First-principles data

Crystal  Symmetry  Case  Method  Remark  Result  expt.
Ga2Al2N3As  Pm  C substituting for N (site 2 of 3), 8.33% C  PBEsol  -  lattice parameter a 5.509 Å; lattice parameter b 3.274 Å; unit-cell parameter c 5.916 Å; ⟨d⟩ from the doped site to its 4 NNs 2.007 Å; relative variation of the volume per atom -0.166 %  -
YN  P63/mmc  neutral Y vacancy, 48-atom cell, N-rich  r2SCAN+D3(BJ)-ATM  -  formation energy E_f 6.04 eV  -
orthorhombic CsPbBr₃  -  (010) facet, 4.5 Å film  PBEsol  -  electron affinity 2.55 eV  -
rutile-type SiO₂  -  (100) facet, 8.4 Å film  HSE06@PBE  -  computed energy band gap 6.68 eV  bulk SiO2 (P42/mnm): optical gap 8.75 eV (single crystal, 290 K, optical absorption threshold)
trigonal YPdAl  P31m  neutral Al vacancy, 27-atom cell  r2SCAN  -  D(E) averaged from about 0.4 eV below to about 0.4 eV above E_F 0.621 states/eV per atom  -
monoclinic Co₂Pt₃Ni  C2/m  (100) facet, 13.1 Å film  SevenNet-0 (machine-learned potential)  -  γ_surf 1.50 J/m2  -
CdZn2SeTe2  P3m1  -  PBE+D3  doubtful: the gap is so narrow that the bands may be inverted  hole effective mass (harmonic mean over directions) 0.153 m0  -
LiSrSb  Pnma  Te substituting for Sb, 1 in 8  LDA  -  computed widest band gap in the vicinity of the Fermi level 0.563 eV; computed E_gap (HOMO-LUMO) 0.000 eV  -
monoclinic CoCu₂Au₃In₆  P2/m  -  PBEsol  -  D(E) averaged from about 0.4 eV below to about 0.4 eV above E_F 0.407 states/eV per atom; mixing energy relative to CoAuIn₂ and CuAuIn₂ in the Cmmm structure -16.83 meV atom⁻¹  -
cubic PbZr₃O₄F₆  Fm3̄m  -  PBEsol  -  lattice parameter a 10.90 Å  -
BeCdSeS  Pmm2  neutral F interstitial, 32-atom cell  PBEsol  -  maximum displacement of a host atom from its unrelaxed position 1.588 Å  -
monoclinic MoPtS₃Se  Pm  two-dimensional (2D) nanosheet, 1 layer  r2SCAN+rVV10  -  net magnetic moment μ 0.00 μB/atom  -